DFT results

With MACE-MPA-0 (machine-learned potential), we obtain for Ca4ZnO5 (I4/mmm) a C44 of 76.84 GPa, a Poisson's ratio (Voigt–Reuss–Hill average) of 0.230, a polycrystalline longitudinal elastic wave velocity vl of 7.413 km s⁻¹, an aggregate shear-wave velocity VS of 4.388 km s⁻¹ and a Debye temperature from elastic wave velocities of 609.3 K.
With MACE-MPA-0 (machine-learned potential), we obtain for CdSiNSb (P3m1) (+0.75% uniaxial strain along [1-100]) a lowest zone-center optical phonon frequency (negative if imaginary) of 65.91 cm-1.
With rigid-ion Morse (force field), we obtain for BaSr2MgGe2O8 (P-3m1) a mean atomic volume of 14.4 Å³/atom.
With r2SCAN, we obtain for Al₂PSb (P3m1, #156) (-1% [11-20] uniaxial strain) a lowest zone-center optical phonon frequency (negative if imaginary) of 75.68 cm-1.
Calculations on Mo₅Se₆Te₄ (P3m1, #156) (at the lattice parameters of Hf₅Se₆Te₄) with r2SCAN yield a calculated bandgap energy of 0.00 eV.
Calculations on Au₂AgSn (P-6m2, #187) ((0001) plane strained biaxially by +1.6%) with PBEsol yield a mean atomic volume of 21.5 Å³/atom.
Calculations on KAu2BN2 (I4/mmm) with PET-OMAD-S (machine-learned potential) yield a lowest zone-center optical phonon frequency (negative if imaginary) of -166.8 cm-1.
Calculations on SnSi₃S₈ (C2, #5) (+1.8% shear deformation between [010] and [001]) with PW91 yield an effective mass of electrons of 0.62 m0.
With PBEsol, we obtain for Sc₂GaAlO₆ (P-6m2, #187) a lowest zone-center optical phonon frequency (negative if imaginary) of 125.4 cm-1, an average high-frequency dielectric constant of 4.297, a static refractive index n(0) averaged over directions of 2.073 and a birefringence (ne − no) of -0.066.
Calculations on Ni₃Sb₂PCl (C2, #5) (uniaxial strain ∥ [001]: -3%, transverse dimensions constant) with PBEsol yield a DOS within ~0.4 eV of EF of 0.514 states/eV per atom, an E(ε) − E(0) of 5.723 meV atom⁻¹ and a tension-positive uniaxial stress of -3.863 GPa.
With PBEsol, we obtain for NbTi₅C₂N₂ (C2, #5) a formation enthalpy of -1.18 eV atom⁻¹.
With SCAN, we obtain for GeInSbS₄ (I-4m2, #119) a DOS within ~0.2 eV of EF of 0.113 states/eV per atom.
Calculations on MgOsO₃ (R-3, #148) with PBE yield a magnetic moment of 0.20 μ_B/atom.
With PBEsol, we obtain for carborundum (Cm, #8) a DOS within ~0.2 eV of EF of 0.217 states/eV per atom.
With mBJ, we obtain for t-zirconium(IV) oxide ((110) plane strained biaxially by -1.2%) an effective mass of electrons of 0.99 m0.
With PBE, we obtain for Fe₂Co₄InAl (R-3m, #166) ((0001) plane strained biaxially by +3.6%) a magnetic moment of 1.27 μ_B/atom.
Calculations on PbZrO2Se (P4/mmm) with PBE yield a calculated bandgap energy of 0.95 eV.
With rigid-ion Morse (force field), we obtain for cuprite red copper oxide (+1.5% shear deformation between [001] and [110]) (remark: without LO-TO splitting) a top zone-centre optical mode of 708 cm-1. Experiment gives unstrained Cu2O (cuprite, Pn-3m) a highest zone-centre phonon of 605 cm⁻¹ (single crystal, infrared reflectance with Kramers-Kronig transformation).
With PBEsol, we obtain for L12-ordered Fe₃Pd a C44 of 78.17 GPa, a maximum local spin moment of 2.664 μB and a Poisson's ratio (Voigt–Reuss–Hill average) of 0.398.
Calculations on NbAlB₄ (Pmmm, #47) with r²SCAN+rVV10 yield a DOS within ~0.2 eV of EF of 0.205 states/eV per atom.
With HSE06@PBE, we obtain for Y3Si6N11 (P4bm) (-2.25% biaxial strain in the (110) plane) a calculated lowest direct bandgap of 4.618 eV.
Calculations on Li₂SrGa₂ (I4/mmm, #139) (+3% (001) biaxial strain, out-of-plane dimension fixed) with PET-OMat-S (machine-learned potential) yield a lowest zone-center optical phonon frequency (negative if imaginary) of 57.29 cm-1.
Calculations on AuBe5-type HfNi₅ (under an applied pressure of 10 GPa) with PBE yield a mean atomic volume of 11.8 Å³/atom.
With PBE, we obtain for InAlPAs (Pmm2, #25) ((001) plane strained biaxially by +2.4%) a mean atomic volume of 25.4 Å³/atom.